Calculated properties

## tetragonal barium tetrafluorostannate, (001) plane strained biaxially by -1.6%
PBE+D3(BJ) results
length of lattice vector a: 4.325 angstrom
cell length c: 11.10 angstrom
mass per unit volume: 5.314 g/cm3
mean nearest-neighbour distance: 2.339 angstrom
minimum distance from Sn to its nearest neighbors: 2.112 angstrom
d_max from Sn to its first coordination shell: 2.263 angstrom
experiment: unstrained BaSnF4 (P4/nmm): a = 4.356 Å (powder, X-ray diffraction); unstrained BaSnF4 (tetragonal, P4/nmm): density = 5.15 g/cm³ (X-ray density)

## monoclinic ZnP₂O₆ (zinc metaphosphate) (Cc), under uniaxial strain of +1% in the [010] direction
GGA-PBEsol results
length of lattice vector a: 7.665 angstrom
lattice parameter b: 7.741 angstrom
cell length c: 16.42 angstrom
mass per unit volume: 3.048 g/cm3
mean nearest-neighbour distance: 1.564 angstrom
minimum distance from P to its nearest neighbors: 1.488 angstrom
experiment: ZnP2O6 (Cc): a = 7.635, b = 7.608, c = 16.335 Å (single crystal, 293 K, single-crystal X-ray diffraction, on the paper's own axes); unstrained ZnP2O6 (amorphous): density = 2.88 g/cm³ (melt-quenched glass)

## trigonal AlBGaP₃ (P3m1)
GGA-PBEsol results
length of lattice vector a: 3.628 angstrom
cell length c: 9.101 angstrom
mass per unit volume: 3.207 g/cm3
mean nearest-neighbour distance: 2.163 angstrom

## cubic AgAlCl₆K₂ (Fm3̄m)
GGA-PBE results
length of lattice vector a: 10.14 angstrom
mass per unit volume: 2.710 g/cm3
mean nearest-neighbour distance: 2.635 angstrom

## Co2AgAl3 (Cm), at 3 GPa
GGA-PBE results
length of lattice vector a: 9.143 angstrom
lattice parameter b: 2.810 angstrom
cell length c: 6.514 angstrom
mass per unit volume: 6.370 g/cm3
mean nearest-neighbour distance: 2.449 angstrom
minimum distance from Ag to its nearest neighbors: 2.510 angstrom

## anatase titania (I4₁/amd), under 8 GPa pressure
GGA-PBE results
length of lattice vector a: 3.779 angstrom
cell length c: 9.411 angstrom
mass per unit volume: 3.948 g/cm3
mean nearest-neighbour distance: 1.926 angstrom
minimum distance from O to its nearest neighbors: 1.926 angstrom
d_max from O to its first coordination shell: 1.980 angstrom
experiment: TiO2 (anatase, I41/amd) at ambient pressure: a = 3.789, c = 9.537 Å, density = 3.9 g/cm³ (specific gravity)

## AlSe₂TaTe₂, sheet, +1.5% uniaxial strain along the shortest lattice vector
GGA-PBEsol results
length of lattice vector a: 3.447 angstrom
lattice parameter b: 6.726 angstrom
mean nearest-neighbour distance: 2.612 angstrom
separation of the outermost nuclei along the surface normal: 3.414 angstrom
minimum distance from Te to its nearest neighbors: 2.790 angstrom
d_max from Te to its first coordination shell: 2.877 angstrom

## willemite-II silicon nitride
GGA-PBEsol results
length of lattice vector a: 6.455 angstrom
mass per unit volume: 3.465 g/cm3
mean nearest-neighbour distance: 1.747 angstrom
minimum distance from N to its nearest neighbors: 1.747 angstrom
d_max from N to its first coordination shell: 1.747 angstrom
experiment: Si3N4 (β, P63/m): density = 3.2 g/cm³ (whisker)

## tetragonal HfO₂PbS (P4/mmm), under 5 GPa pressure
GGA-PBE results
length of lattice vector a: 4.097 angstrom
cell length c: 5.092 angstrom
mass per unit volume: 8.738 g/cm3
mean nearest-neighbour distance: 2.318 angstrom
minimum distance from S to its nearest neighbors: 2.546 angstrom
d_max from S to its first coordination shell: 2.897 angstrom

## orthorhombic AgCuS (silver copper sulfide) (Pnma), under uniaxial strain of +1.5% in the [010] direction
GGA-PBE results
length of lattice vector a: 8.316 angstrom
lattice parameter b: 4.085 angstrom
cell length c: 6.591 angstrom
mass per unit volume: 6.036 g/cm3
mean nearest-neighbour distance: 2.337 angstrom
minimum distance from Cu to its nearest neighbors: 2.267 angstrom
experiment: unstrained AgCuS (stromeyerite, Cmcm): density = 6.33 g/cm³ (calculated from X-ray cell)

## orthorhombic InN₃Sc₂ (Immm), under uniaxial strain of -2% in the [010] direction
GGA-PBE results
length of lattice vector a: 3.271 angstrom
lattice parameter b: 4.497 angstrom
cell length c: 9.750 angstrom
mass per unit volume: 5.714 g/cm3
mean nearest-neighbour distance: 2.238 angstrom
minimum distance from In to its nearest neighbors: 2.248 angstrom

## orthorhombic CuF₄Sb (Cmmm), under 4 GPa pressure
GGA-PBEsol results
length of lattice vector a: 6.813 angstrom
mass per unit volume: 5.184 g/cm3
mean nearest-neighbour distance: 2.070 angstrom
volume strain ε_V: -5.335 %

## monoclinic PdPtSe₄ (P2₁/c)
rev-vdW-DF2 results
length of lattice vector a: 5.923 angstrom
cell length c: 5.789 angstrom
mass per unit volume: 7.683 g/cm3
mean nearest-neighbour distance: 2.448 angstrom
angle between the a and c axes of the conventional cell: 90.09 degrees
minimum distance from Se to its nearest neighbors: 2.439 angstrom

## tetragonal GeO (germanium(II) oxide) (P4/nmm), under 1.5 GPa pressure
r2SCAN+rVV10 results
length of lattice vector a: 3.540 angstrom
cell length c: 4.212 angstrom
mass per unit volume: 5.576 g/cm3
mean nearest-neighbour distance: 2.047 angstrom
minimum distance from Ge to its nearest neighbors: 2.047 angstrom
d_max from Ge to its first coordination shell: 2.047 angstrom

## rhombohedral Hf₄N₈Nb₃Zr (R3m), under 10 GPa pressure
DFT-LDA results
length of lattice vector a: 3.105 angstrom
cell length c: 60.76 angstrom
mass per unit volume: 11.74 g/cm3
mean nearest-neighbour distance: 2.184 angstrom
average distance from the Hf site to its 6 nearest neighbors: 2.190 angstrom

## triclinic HfMoPt₈ (P1̄)
GGA-PBEsol results
length of lattice vector a: 4.833 angstrom
lattice parameter b: 4.838 angstrom
cell length c: 7.363 angstrom
mass per unit volume: 19.86 g/cm3
mean nearest-neighbour distance: 2.744 angstrom
minimum distance from Mo to its nearest neighbors: 2.754 angstrom

## cubic As₄F₆Ni₃O₆ (I4̄3m)
PBE+U results
length of lattice vector a: 8.043 angstrom

## orthorhombic AlGaTa₂ (Pmmm)
GGA-PBEsol results
length of lattice vector a: 2.809 angstrom
lattice parameter b: 4.133 angstrom
cell length c: 5.613 angstrom
mass per unit volume: 11.69 g/cm3
mean nearest-neighbour distance: 2.799 angstrom
minimum distance from Al to its nearest neighbors: 2.806 angstrom

## Fe2OF3 (Cmcm), -0.5% biaxial strain in the (001) plane
GGA-PBE results
remark: not the ground state
length of lattice vector a: 7.038 angstrom
lattice parameter b: 6.606 angstrom
cell length c: 6.205 angstrom
mass per unit volume: 4.252 g/cm3
mean nearest-neighbour distance: 1.999 angstrom
minimum distance from Fe to its nearest neighbors: 1.894 angstrom

## tetragonal ClFeO₃Sr₂ (P4/nmm), FM state
GGA-PBEsol results
length of lattice vector a: 3.879 angstrom
cell length c: 14.29 angstrom
mass per unit volume: 4.859 g/cm3
mean nearest-neighbour distance: 2.243 angstrom
experiment: ClFeO3Sr2 (P4/nmm): a = 3.924, c = 14.298 Å (diffraction)

## trigonal C₃Si₂Ta (P3m1), (0001) plane strained biaxially by +1%
GGA-PBEsol results
length of lattice vector a: 3.189 angstrom
cell length c: 8.009 angstrom
mass per unit volume: 6.432 g/cm3
mean nearest-neighbour distance: 1.940 angstrom
minimum distance from Ta to its nearest neighbors: 2.044 angstrom
d_max from Ta to its first coordination shell: 2.149 angstrom

## monoclinic BiGe₂SbTe₅ (Cm), (010) plane strained biaxially by +1%
GGA-PBE results
length of lattice vector a: 13.92 angstrom
lattice parameter b: 6.158 angstrom
cell length c: 9.826 angstrom
mass per unit volume: 6.102 g/cm3
mean nearest-neighbour distance: 2.850 angstrom
minimum distance from Te to its nearest neighbors: 2.727 angstrom

## rhombohedral CoMo₄Ru (R3̄m), under 1.5 GPa pressure
GGA-PBEsol results
length of lattice vector a: 3.671 angstrom
cell length c: 24.36 angstrom
mass per unit volume: 9.530 g/cm3
mean nearest-neighbour distance: 2.464 angstrom
minimum distance from Mo to its nearest neighbors: 2.414 angstrom
d_max from Mo to its first coordination shell: 3.137 angstrom

## orthorhombic IrO₈Ru₂Ta (Imm2), under 10 GPa pressure
r²SCAN results
length of lattice vector a: 6.360 angstrom
lattice parameter b: 6.477 angstrom
cell length c: 6.127 angstrom
mass per unit volume: 9.253 g/cm3
mean nearest-neighbour distance: 1.945 angstrom
average distance from the Ta site to its 6 nearest neighbors: 1.968 angstrom